First-principles data

At the PBE0 level, ordered InP0.25As0.75 [Pc] shows a calculated minimum direct band gap of 1.335 eV.

At the GGA-PBEsol level, Cd2InVO6 [C2/m] shows a calculated minimum direct band gap of 1.215 eV.

According to GW (G₀W₀@PBE), HfSnS4 [P-3m1] (+2.4% biaxial strain parallel to (0001), zero out-of-plane strain) has a calculated minimum direct band gap of 2.631 eV.

According to GW (G₀W₀@PBE), BAl3N2P2 [Pm] has a calculated minimum direct band gap of 1.643 eV.

At the HSE06 hybrid DFT level, a sheet of ordered AlTe0.5Se0.25S0.25 (remark: doubtful: differences from other cells or methods may come from unequal k-meshes, smearings or other settings) shows a calculated minimum direct band gap of 2.447 eV.

According to r2SCAN0, ScCu2GaO4 [P-3m1] has a calculated minimum direct band gap of 4.767 eV.

When ScN (rock-salt, Fm-3m) is measured, the smallest direct gap is 2.1 eV. At the HSE06 hybrid DFT level, h-ScN shows a calculated minimum direct band gap of 2.245 eV.

When Al0.5In0.5P (alloy, F-43m) is measured, the smallest direct gap is 2.61 eV (film, 6e+17 carriers per cm³, p-type cladding layer in laser structure, photoreflectance). At the HSE06@PBE level, InAlP2 [R3m] (on the lattice of GaAlP2) shows a calculated minimum direct band gap of 3.015 eV.

In the lab, B (amorphous) shows a smallest direct gap of 2.08 eV (298 K, onset of direct absorption, tentative assignment, 0.37 um film, optical absorption). At the r2SCAN meta-GGA level, alpha-B [R-3m] ((10-10)-plane biaxial strain: -1.6%) shows a calculated minimum direct band gap of 1.880 eV.

Measurements on Mg0.25Zn0.75O (alloy, wurtzite, P63mc) find a band gap of 3.8 eV (film, 300 K, optical absorption). At the GGA-PBEsol level, ordered Mg0.25Zn0.75O [P3m1] (at a pressure of 6 GPa) shows a calculated minimum direct band gap of 1.027 eV.

According to vdW-DF2, SnCdS2 [P-6m2] (on the lattice of SnHgS2) (remark: doubtful: the gap is so narrow that the bands may be crossed or inverted) has a calculated minimum direct band gap of 0.284 eV.

According to GGA-PBE, a sheet of ordered SnS0.5Se1.5 has a calculated minimum direct band gap of 0.861 eV.